Li₂TaNbO₆ (R3) by MS2 => calculated smallest direct gap 3.737 eV
SiO₂ (silica) (Pna2₁), ε_biax = +3% in the (001) plane, all other strains zero by PBE+D3(BJ) => calculated smallest direct gap 5.432 eV; vs experiment: unstrained SiO2 (P42/mnm): optical gap 8.75 eV (single crystal, 290 K, optical absorption threshold)